Au$_{3}$CuAg$_{2}$ (C2/m)
functional: r²SCAN
density of electronic states g(E) within roughly 0.4 eV on either side of the Fermi level: 0.255 states/eV per atom
shear modulus (VRH average): 26.34 GPa
Young's modulus (Voigt–Reuss–Hill average): 74.23 GPa
highest zone-center phonon frequency of the computed cell: 168.3 1/cm
enthalpy of mixing ΔH$_{mix}$ from the P4/mmm end members AuCu and AuAg: 33.23 meV per atom
VRH Poisson's ratio: 0.409

Cd$_{2}$Hg$_{2}$SSe$_{3}$ (P3m1)
functional: MACE-MPA-0 (machine-learned potential)
K$_{0}$: 41 GPa

OCl2 (I41/amd)
functional: r2SCAN+D3(BJ)
a: 7.595 Å
unit-cell parameter c: 8.996 Å
density ρ: 2.225 g/cm3
average nearest-neighbour interatomic distance: 1.718 Å

Na$_{3}$AgBr$_{3}$I (Pm-3m)
functional: r²SCAN
formation enthalpy: -1.45 eV/atom

HfZrTi$_{2}$Ni$_{4}$Ge$_{4}$ (Pm), shear strain of +1.12% between the [010] and [001] directions
functional: N12-SX
computed lowest direct band-gap energy E$_{dir}$: 0.790 eV

ordered AlP$_{0.8}$Sb$_{0.2}$ (Cm), at the lattice parameters of Ga$_{5}$P$_{4}$Sb
functional: MACE-MPA-0 (machine-learned potential)
remark: without LO-TO splitting
maximum zone-center phonon frequency (no LO-TO splitting): 416 1/cm

CdN$_{6}$ (C2)
functional: DD-r2SCANH
computed energy gap: 4.82 eV

Hg$_{2}$ZnSeTe$_{2}$ (Imm2), [100] axis strained uniaxially by -2.4%
functional: r²SCAN
remark: without LO-TO splitting
maximum zone-center phonon frequency (no LO-TO splitting): 182 1/cm

Cu3PSe4 (P-43m), +1% biaxial strain in the (001) plane
functional: SevenNet-l3i5 (machine-learned potential)
wavenumber of the lowest-lying optical phonon at the Brillouin zone centre (negative if imaginary): 38.63 1/cm

CsCl-type CoHf
functional: WC
density of electronic states g(E) within roughly 0.4 eV on either side of the Fermi level: 0.920 states/eV per atom
near-E$_{F}$ spin polarization: -1.74 %
largest on-site spin moment: 0.915 Bohr magnetons

Hf$_{2}$PtSSe$_{5}$ (P3m1)
functional: DD-r2SCANH
computed energy gap: 1.00 eV

Sc$_{2}$TiInO (P4/mmm)
functional: HSE
elastic stiffness constant C$_{13}$: 79.74 GPa
elastic stiffness constant C$_{33}$: 193.3 GPa
elastic stiffness constant C$_{44}$: 67.69 GPa
largest on-site spin moment: 0.863 Bohr magnetons
VRH Poisson's ratio: 0.253
longitudinal acoustic velocity (polycrystalline average): 5.954 km s⁻¹

NbCu$_{5}$ (F-43m)
functional: r2SCAN+SOC
remark: doubtful: it includes the strain energy of another functional's geometry
formation enthalpy: 0.11 eV/atom

BaPtSe (P63/mmc)
functional: GGA-PBEsol
volume per atom: 24.9 Å3/atom

ZrNiCuAl (F-43m), +0.75% biaxial strain parallel to (001)
functional: GGA-PBEsol
computed energy gap: 0.00 eV

RuNi (P-3m1)
functional: r2SCAN+rVV10
density of electronic states g(E) within roughly 0.2 eV on either side of the Fermi level: 1.317 states/eV per atom
avg. Fermi velocity v$_{F}$: 2.927 10⁵ m/s

ordered Rb$_{1.5}$K$_{0.5}$Se (P-4m2)
functional: TASK
conduction-band effective mass: 0.41 m₀

ordered Cs$_{0.5}$K$_{0.5}$Br (Fm-3m)
functional: LDA
formation enthalpy: -1.99 eV/atom

marcasite-type RuSb2 (Pnnm)
functional: HSE
volume per atom: 21.0 Å3/atom
experiment: volume = 21.05 Å³/atom (diffraction)

MgNbGa2 (P4/mmm), on the lattice of MgZrGa2
functional: LDA
wavenumber of the lowest-lying optical phonon at the Brillouin zone centre (negative if imaginary): 134.8 1/cm

AuInSb$_{2}$ (P4mm)
functional: MACE-MPA-0 (machine-learned potential)
remark: doubtful: it relaxed to a cell whose proportions differ from the given one's by over 8%
wavenumber of the lowest-lying optical phonon at the Brillouin zone centre (negative if imaginary): -45.20 1/cm

Ta2Nb3V (R-3m)
functional: GGA-PBEsol
density of electronic states g(E) within roughly 0.4 eV on either side of the Fermi level: 1.009 states/eV per atom
shear modulus (VRH average): 60.17 GPa
Young's modulus (Voigt–Reuss–Hill average): 163.8 GPa
highest zone-center phonon frequency of the computed cell: 370.2 1/cm
enthalpy of mixing ΔH$_{mix}$ from the Fd-3m end members TaV$_{2}$ and TaNb$_{2}$: 19.82 meV per atom
VRH Poisson's ratio: 0.361

Ca$_{2}$Mn$_{3}$AgGe$_{4}$ (C222)
functional: HSE
volume per atom: 20.5 Å3/atom

Ir$_{4}$Pt (I4/m)
functional: AM05
computed energy gap: 0.00 eV

AgCl$_{3}$ (R-3m)
functional: r²SCAN
remark: without LO-TO splitting
maximum zone-center phonon frequency (no LO-TO splitting): 276 1/cm

Sn$_{4}$PbS$_{2}$Se$_{3}$ (Imm2)
functional: HSE
volume per atom: 27.2 Å3/atom

YRuGeSi$_{2}$ (Fmm2)
functional: r²SCAN
density of electronic states g(E) within roughly 0.4 eV on either side of the Fermi level: 0.341 states/eV per atom
highest zone-center phonon frequency of the computed cell: 458.2 1/cm

Nb4S3Se5 (P3m1)
functional: GFN1-xTB (tight binding)
remark: doubtful: it relaxed to a cell whose proportions differ from the given one's by over 8%
volume per atom: 16.9 Å3/atom

Ag$_{2}$WS$_{4}$ (I-42m), [100] axis strained uniaxially by +2%
functional: DD-RSH-CAM
computed lowest direct band-gap energy E$_{dir}$: 3.023 eV

ordered GaTe$_{0.5}$S$_{0.5}$ (P6$_{3}$mc), (0001) biaxial strain, ε$_{∥}$ = +2.4%, ε$_{⊥}$ = 0
functional: rVV10
wavenumber of the lowest-lying optical phonon at the Brillouin zone centre (negative if imaginary): 14.99 1/cm

Ba$_{2}$ZnCu (P4/mmm), at the lattice parameters of Ba$_{2}$AuCu
functional: r²SCAN
remark: doubtful
avg. Fermi velocity v$_{F}$: 3.703 10⁵ m/s

Mg$_{2}$YZn$_{4}$ (I4/mmm)
functional: r²SCAN
formation enthalpy: -0.24 eV/atom